First-principles data

aragonite calcium carbonate by RPBE → cell volume per atom 12.4 Å³/atom; vs experimental value: volume 12.52 Å³/atom (diffraction)
KBOC in R3m, No. 160 by optB88-vdW → cell volume per atom 13.0 Å³/atom; vs experimental value: volume 12.91 Å³/atom (293 K, diffraction)
Ca4Al6WO16 in I-43m by HSEsol → calculated direct band gap 5.53 eV
Bi<sub>6</sub>Cu<sub>3</sub>S<sub>10</sub>I in Pnma, No. 62 by MS2 → a 17.413 Å, b-axis lattice constant 3.980 Å, unit-cell parameter c 27.324 Å; vs experimental value: a = 17.476, b = 4.008, c = 27.391 Å (296 K, diffraction, on the paper's own axes)